Calculated properties

| crystal | space group | case | expt. | method | result |
|---|---|---|---|---|---|
| KBa2CaHf3TaO12 | P1 | - | - | hybrid DFT (HSE06) | calculated E$_g$ 4.50 eV |
| HfTa$_3$B$_8$ | P6/mmm | - | - | r2SCAN, with independent particles | extinction coefficient κ of the film at a wavelength of 193 nm 2.09; film RI at 193 nm 2.15; thickness needed to block 193 nm light to OD 3 50 nm |
| CaSiN$_2$ | Pna2$_1$ | - | - | DFT (r2SCAN) | density 3.23 g cm⁻³; energy above the convex hull of competing phases 21 meV per atom; E$_{coh}$ per atom 5.51 eV per atom |
| Ni2AlSi3 | I-42d | - | - | DFT (r2SCAN) | formation energy from the elements -0.48 eV per atom |
| LiNiPdSb | P4/nmm | (1 1 3) surface, spin-unpolarized | - | DFT (r2SCAN) | E$_{vac}$ − E$_F$ 4.09 eV |
| Hf$_2$TaRe$_3$ | R-3m | - | - | DFT (r2SCAN) | bulk modulus B$_0$ 247 GPa |
| KGaV$_2$O$_7$ | P2$_1$/c | - | - | r2SCAN+U | density 3.26 g cm⁻³; energy above the convex hull of competing phases 5 meV per atom |
| InTa$_2$O$_4$F$_3$ | P4mm | - | - | DFT (r2SCAN) | total magnetic moment per atom 0.00 μB per atom |
| ThBeSi | P6$_3$/mmc | (0001) surface | - | DFT (r2SCAN) | surface formation energy 2.04 J m⁻² |
| ZrZnPN | P3m1 | - | - | r2SCANh | formation energy from the elements -1.00 eV per atom |
| Be$_2$GeO$_4$ | Pc | - | - | r2SCAN, quasi-harmonic to first order | r²SCAN orientation-averaged coefficient of linear thermal expansion at room temperature 4.1 10⁻⁶/K; r²SCAN mean coefficient of linear thermal expansion (CLTE) between 300 and 1000 K 6.6 10⁻⁶/K; thermodynamic Gruneisen parameter γ$_{th}$ at room temperature from the r2SCAN meta-GGA 0.60; thermal pressure coefficient αK_T at room temperature calculated with r²SCAN 1.56 MPa/K |
| SrBiFeTiO$_6$ | R3 | - | - | derived from displacements and Berry phases for the dielectric response (r2SCAN+U) | average frequency of the IR-active modes 130 cm⁻¹ |
| Li$_2$Zr$_3$N$_4$ | R-3m | - | - | PBEsol with the coupling to phonons | γ 9.51 mJ/(mol K²) |
| NaAl$_3$(N$_3$)N$_3$ | Pmn2$_1$ | - | - | r2SCAN+rVV10 | mean refractive index change per unit pressure 2.71 10⁻³ per GPa; stress-optical constant C$_{max}$ 11.55 per TPa; largest longitudinal-mode acousto-optic figure of merit 1.63 10⁻¹⁵ s³/kg; maximum Brillouin figure of merit n⁷p²/(ρv) 163 10⁻⁹ m² s/kg |
| Ba$_2$NiTeO$_6$ | P-3m1 | - | Ba2NiTeO6 (R-3m): highest zone-centre phonon 750.7 cm⁻¹ (powder, Raman at ambient conditions) | hybrid DFT (HSE06) | highest zone-centre vibrational wavenumber from HSE06, excluding the LO shift 761 cm⁻¹; HSE06 integrated intensity of the strongest infrared band 1134 km/mol per formula unit; HSE06 total integrated infrared absorption intensity per unit volume 48.53 km/mol per Å³; relative contribution of the most intense peak to the total infrared intensity at the HSE06 level 17 %; HSE06 frequency of the most intense IR mode 633 cm⁻¹ |
| Cu$_2$GeO$_3$ | Cmc2$_1$ | temperature: 600, bands: hse06, carriers: holes, doping: 19 | - | strained cells' levels (r2SCAN, without spin-orbit coupling) | deformation potential E$_{def}$ of the valence band 1.6 eV |